First-principles data

CsRb2Au3Sb2 (R-3m)
functional: HSE06
remark: doubtful: it includes the strain energy of another functional's geometry
formation energy: -0.52 eV per atom

cubic Mg-Zr-Au-Ag compound MgZrAuAg (F4̄3m, #216)
functional: SevenNet-0 (machine-learned potential)
lowest optical phonon at the zone centre (negative if imaginary): 69.34 cm⁻¹

RbGeO6I (P312)
functional: PBEsol+D3(BJ)
volume: 15.3 Å³ per atom

rhombohedral BAlNAs (R3m, #160)
functional: r2SCAN
formation energy: -0.22 eV per atom

Mo3Ni (Pm-3n)
functional: TM
density of states within about 0.2 eV of the Fermi level: 1.065 states/eV per atom

tetragonal Mg-Sc-Pt compound MgSc₃Pt₂ (P4/mmm, #123)
functional: HISS
elastic constant C33: 113.4 GPa
elastic constant C44: 63.15 GPa
Poisson's ratio (Hill average): 0.254
longitudinal speed of sound in a polycrystal: 4.624 km/s
transverse speed of sound in a polycrystal: 2.657 km/s
elastic Debye temperature: 328.1 K

orthorhombic ordered Ge₀.₃Si₀.₇ (Imm2, #44), uniaxial [010] strain of -0.5%
functional: PBEsol
volume: 20.7 Å³ per atom

cubic Nb-Ni-Ga compound NbNi₂Ga (Fm3̄m, #225), lattice fixed to that of VNi₂Ga
functional: r2SCAN
density of states within about 0.2 eV of the Fermi level: 0.508 states/eV per atom
mean Fermi velocity: 3.703 10⁵ m/s
largest spin moment on one atom: 0.000 μB

rhombohedral K₃Cu₃P₂ (potassium copper phosphide) (R3̄m, #166), pressure: 2 GPa
functional: HSE06
change in volume: -6.116 %

monoclinic MgGa₂Se₂Te₂ (C2, #5), +2% (100) biaxial strain
functional: r2SCAN+D3(BJ)
computed band gap: 1.92 eV

Al2BPAs2 (P3m1)
functional: HLE16
mean electron effective mass: 0.17 electron masses

monoclinic PbCdBr₂I₂ (C2/m, #12)
functional: rVV10
computed band gap: 2.08 eV

zinc-blende GaAs (F-43m), +3% uniaxial strain along [001]
functional: SCAN
volume: 23.1 Å³ per atom
lab value: unstrained GaAs (F-43m): volume = 22.59 Å³/atom (diffraction)

zinc-blende BeSe (F-43m)
functional: r2SCAN
mean lattice thermal conductivity at 300 K: 103.1 W/(m K)
mean lattice thermal conductivity at 300 K with a single isotope of each element: 249.4 W/(m K)

monoclinic PbSn₅Se₆ (lead tin selenide) (C2/m, #12)
functional: r2SCAN
lowest optical phonon at the zone centre (negative if imaginary): -49.88 cm⁻¹

tetragonal Fr₂NaGaCl₅F (I4mm, #107), shear strain of +5.4% between the [110] and [001] directions
functional: r2SCAN
remark: without LO-TO splitting
highest zone-center phonon frequency: 452 cm⁻¹